{"formula": "CdZn₂S₃", "sg": "Imm2, orthorhombic", "xc": "Stillinger-Weber (force field)", "cell volume per atom [Å^3/atom]": 21.3}
{"formula": "La₄PbGeI₄", "sg": "C2/m, monoclinic", "xc": "vdW-DF-C09", "cell volume per atom [Å^3/atom]": 37.5}
{"formula": "Ca₂AuGa", "sg": "Amm2, orthorhombic", "xc": "PBEsol", "cell volume per atom [Å^3/atom]": 25.0}
{"formula": "La₄PdPSe₂", "sg": "P2/m, monoclinic", "xc": "PBEsol", "cell volume per atom [Å^3/atom]": 27.1}
{"formula": "W₂Mo₂S₂Te₅Se", "sg": "Cm, monoclinic", "xc": "HSE06+D3", "cell volume per atom [Å^3/atom]": 23.1}
{"formula": "PdPtNi₂Si₄", "sg": "Pm, monoclinic", "xc": "PBEsol", "cell volume per atom [Å^3/atom]": 13.3}
{"formula": "Ga₂AsBi", "sg": "I4̄2d, tetragonal", "xc": "SevenNet-l3i5 (machine-learned potential)", "cell volume per atom [Å^3/atom]": 28.5}
{"formula": "AgAlTe2", "sg": "P21/c", "experimental value": "AgAlTe2 (I-42d): volume = 29.31 Å³/atom (diffraction)", "xc": "PBEsol", "cell volume per atom [Å^3/atom]": 28.9}
{"formula": "Mg6SeS2Te3", "sg": "P31m", "xc": "PET-MAD-S 1.6 (machine-learned potential)", "cell volume per atom [Å^3/atom]": 28.4}
{"formula": "Ag₂Cd₄InGaSe₈", "sg": "Amm2, orthorhombic", "xc": "PET-OMat-S (machine-learned potential)", "cell volume per atom [Å^3/atom]": 28.6}
{"formula": "RuIrS4", "sg": "P21/c", "xc": "r2SCAN", "cell volume per atom [Å^3/atom]": 15.2}
{"formula": "Mo2O2ICl7", "sg": "P1", "xc": "r²SCAN+rVV10", "cell volume per atom [Å^3/atom]": 24.1}
{"formula": "BaCuBiTe₃", "sg": "P2₁/m, monoclinic", "xc": "r2SCAN", "cell volume per atom [Å^3/atom]": 34.1}
{"formula": "CsTiO₆I", "sg": "C2, monoclinic", "xc": "PBEsol", "cell volume per atom [Å^3/atom]": 17.3}
{"formula": "Pt₄PdNi₅", "sg": "P4/mmm, tetragonal", "xc": "r2SCAN", "cell volume per atom [Å^3/atom]": 13.1}
{"formula": "Sc₅Co", "sg": "P1̄, triclinic", "xc": "SevenNet-0 (machine-learned potential)", "cell volume per atom [Å^3/atom]": 21.5}